First-principles data

Compound  Symmetry  Case  Functional  Remark  Result  expt.
L12 PaIr$_3$  -  biaxial ε$_∥$ = -2.4%, (001) plane  r2SCAN  -  lowest optical-branch frequency at the BZ center (negative for an imaginary mode) 125.8 cm⁻¹  -
cubic PbHF  F$\bar{4}$3m  -  PBE  doubtful  lowest optical-branch frequency at the BZ center (negative for an imaginary mode) 106.5 cm⁻¹  -
GaP  P63/mmc  -  rVV10  -  lowest optical-branch frequency at the BZ center (negative for an imaginary mode) -128.7 cm⁻¹  -
γ-InSe  R3m  -  PBE+D4  -  lowest optical-branch frequency at the BZ center (negative for an imaginary mode) 36.35 cm⁻¹  -
SnGeSe$_2$  -  sheet, +4% in-plane biaxial strain  PET-OMAD-S (machine-learned potential)  -  lowest optical-branch frequency at the BZ center (negative for an imaginary mode) 59.87 cm⁻¹  -
monoclinic Ti$_4$Ir$_7$Co  C2/m  -  PET-OMat-S (machine-learned potential)  -  lowest optical-branch frequency at the BZ center (negative for an imaginary mode) -105.4 cm⁻¹  -
tetragonal TiBrCl  P4/nmm  -  PBE  -  lowest optical-branch frequency at the BZ center (negative for an imaginary mode) -27.94 cm⁻¹  -
hexagonal VN (vanadium(III) nitride)  P6$_3$/mmc  biaxial ε$_∥$ = -3%, (0001) plane  PBEsol  -  lowest optical-branch frequency at the BZ center (negative for an imaginary mode) 311.4 cm⁻¹  -
trigonal Sn$_2$GeSe$_6$  P$\bar{3}$1m  under 4.5 GPa  SevenNet-0+D3(BJ) (machine-learned potential)  -  lowest optical-branch frequency at the BZ center (negative for an imaginary mode) 32.90 cm⁻¹  -
tetragonal CuI (copper monoiodide)  P4/nmm  -  PET-OMAD-S+D3(BJ) (machine-learned potential)  -  lowest optical-branch frequency at the BZ center (negative for an imaginary mode) 33.68 cm⁻¹  -
Sn4S5Se3  Cm  -  PET-MAD-S 1.6 (machine-learned potential)  -  lowest optical-branch frequency at the BZ center (negative for an imaginary mode) 57.90 cm⁻¹  -
trigonal Cs$_2$PdC$_2$  P$\bar{3}$m1  under 1 GPa  PET-OMat-S (machine-learned potential)  -  lowest optical-branch frequency at the BZ center (negative for an imaginary mode) 26.09 cm⁻¹  -
cubic Laves phase Au$_2$Pb  -  biaxial ε$_∥$ = -2%, (001) plane  PBEsol  -  lowest optical-branch frequency at the BZ center (negative for an imaginary mode) -29.57 cm⁻¹  -
trigonal Ga4TeSeS2  P3m1  -3% biaxial strain parallel to (0001), zero out-of-plane strain  PET-MAD-S 1.6+D3(BJ) (machine-learned potential)  -  lowest optical-branch frequency at the BZ center (negative for an imaginary mode) 22.88 cm⁻¹  -
monoclinic SbOF (antimony(III) oxide fluoride)  P2$_1$/c  -  PBE+D3(BJ)  -  lowest optical-branch frequency at the BZ center (negative for an imaginary mode) 47.02 cm⁻¹; ⟨ε$_∞$⟩ 4.457; orientationally averaged refractive index in the long-wavelength limit 2.111  -
w-indium mononitride  -  -  SevenNet-l3i5 (machine-learned potential)  -  lowest optical-branch frequency at the BZ center (negative for an imaginary mode) 85.50 cm⁻¹  -
wurtzite zinc monosulfide  -  -  Stillinger-Weber (force field)  -  lowest optical-branch frequency at the BZ center (negative for an imaginary mode) 84.95 cm⁻¹  -
Sc3NO3  R-3m  -  MACE-MPA-0 (machine-learned potential)  -  lowest optical-branch frequency at the BZ center (negative for an imaginary mode) 125.6 cm⁻¹  -
rhombohedral MgCd$_2$ZnO$_4$  R3m  -  SevenNet-0 (machine-learned potential)  -  lowest optical-branch frequency at the BZ center (negative for an imaginary mode) 42.01 cm⁻¹  -
tetragonal Ag$_6$InSn  P4/mmm  -  PET-OMat-S (machine-learned potential)  -  lowest optical-branch frequency at the BZ center (negative for an imaginary mode) 43.45 cm⁻¹  -
monoclinic HfPtS$_4$  P2/m  -  optB88-vdW  -  lowest optical-branch frequency at the BZ center (negative for an imaginary mode) -75.78 cm⁻¹  -
cubic diamond (carbon)  -  biaxial ε$_∥$ = +2.4%, (001) plane  vdW-DF-cx  -  lowest optical-branch frequency at the BZ center (negative for an imaginary mode) 1237 cm⁻¹  -
cubic Si$_3$C$_5$  P$\bar{4}$3m  -  GFN1-xTB (tight binding)  -  lowest optical-branch frequency at the BZ center (negative for an imaginary mode) 356.1 cm⁻¹  -
hexagonal NbSiC$_2$  P6$_3$mc  under 20 GPa  PET-OMAD-S (machine-learned potential)  -  lowest optical-branch frequency at the BZ center (negative for an imaginary mode) 62.93 cm⁻¹  -
trigonal S (elemental sulfur)  P3$_2$21  -  PBEsol  -  lowest optical-branch frequency at the BZ center (negative for an imaginary mode) 109.6 cm⁻¹  -
α-trigermanium tetranitride  -  biaxial ε$_∥$ = -2.4%, (0001) plane  r2SCAN  -  lowest optical-branch frequency at the BZ center (negative for an imaginary mode) 115.0 cm⁻¹; ⟨ε$_∞$⟩ 4.714; orientationally averaged refractive index in the long-wavelength limit 2.171; linear birefringence (e-ray index minus o-ray index) 0.041  unstrained Ge3N4 (Fd-3m): refractive index = 2.4 (Brillouin scattering combined with laser ultrasonics)
Ba4SnZr5O15  Cmmm  -  MACE-MPA-0 (machine-learned potential)  -  lowest optical-branch frequency at the BZ center (negative for an imaginary mode) -156.3 cm⁻¹  -
orthorhombic MgHfTiO$_5$  Amm2  -  SevenNet-0 (machine-learned potential)  -  lowest optical-branch frequency at the BZ center (negative for an imaginary mode) 72.91 cm⁻¹  -
tetragonal YIn$_4$N$_5$  I4/m  -  PET-OMAD-S (machine-learned potential)  -  lowest optical-branch frequency at the BZ center (negative for an imaginary mode) 131.5 cm⁻¹  -
La2FeAlO6  P4/mmm  -  PET-OMat-S (machine-learned potential)  -  lowest optical-branch frequency at the BZ center (negative for an imaginary mode) 73.57 cm⁻¹  -
tetragonal Sn$_2$SrCaHf$_4$O$_{12}$  I4/mmm  -  MACE-MPA-0 (machine-learned potential)  -  lowest optical-branch frequency at the BZ center (negative for an imaginary mode) -155.5 cm⁻¹  -
orthorhombic HfTi$_2$SiO$_8$  Pmm2  -  MACE-MPA-0 (machine-learned potential)  -  lowest optical-branch frequency at the BZ center (negative for an imaginary mode) -109.3 cm⁻¹  -